## MnSe (P6_3/mmc), +1% biaxial strain in the (10-10) plane
MACE-MPA-0 (machine-learned potential) results
volume per atom: 20.3 Å³ per atom
experiment: unstrained MnSe (P63mc): volume = 24.70 Å³/atom (diffraction)

## MoCoGe (P-62m)
DFT (LDA) results
average DOS within approximately ±0.2 eV of the Fermi level: 1.429 states/eV per atom
spin polarisation in the vicinity of the Fermi level: -10.66 %
largest local magnetic moment (spin contribution): 0.381 μ_B

## Hg5STe4 (R3m)
DFT-PBEsol results
remark: doubtful
average DOS within approximately ±0.2 eV of the Fermi level: 0.035 states/eV per atom

## Ga4Br7 (R-3m)
DFT (LDA) results
E_f: -0.95 eV atom⁻¹

## ordered FeSn0.25Ge1.75 (Amm2)
DFT-PBE results
calculated energy gap: 0.00 eV

## ordered Ba1.5Sr0.5ZrO4 (Amm2), -1.5% uniaxial strain along [001]
mBJ results
remark: doubtful
conduction-band effective mass: 0.64 m0

## Cu2MnGaSe4 (I-4), +1% uniaxial strain along [001], other dimensions held
DFT (LDA) results
net magnetic moment μ: 0.50 μ_B/atom

## MnCo2Ni (Pmm2)
DFT (LDA) results
average DOS within approximately ±0.2 eV of the Fermi level: 1.627 states/eV per atom
Fermi-surface average of v_F: 1.677 10⁵ m/s
spin polarisation in the vicinity of the Fermi level: 21.43 %
largest local magnetic moment (spin contribution): 1.952 μ_B

## BaCoGe (P2_13)
DFT-PBE results
net magnetic moment μ: 0.01 μ_B/atom

## ZrNbCSi (R3m)
DFT-PBEsol results
average DOS within approximately ±0.2 eV of the Fermi level: 0.673 states/eV per atom
Fermi-surface average of v_F: 3.605 10⁵ m/s

## ordered In0.5Ga1.5NSb (Cm)
DFT-PBEsol results
E_f: -0.03 eV atom⁻¹

## TiSiO4 (C2), +2% biaxial strain in the (010) plane
rigid-ion Morse (force field) results
volume per atom: 14.5 Å³ per atom

## 6H-GeC, started as P63mc
PBEsol+D3(BJ) results
relative energy E_rel (reference: P3m1 structure): -0.37 meV atom⁻¹

## RuCuAl4 (Cmmm), -1% biaxial strain in the (100) plane
DFT-r2SCAN results
volume per atom: 13.7 Å³ per atom

## TaVS5 (Pm), on the lattice of TaNbS5
DFT-PBEsol results
net magnetic moment μ: 0.08 μ_B/atom

## Al2CoCu (P4/mmm), +1.6% uniaxial strain along [110]
MACE-MPA-0 (machine-learned potential) results
E_strain: 1.797 meV atom⁻¹
uniaxial normal stress (compression negative): 2.927 GPa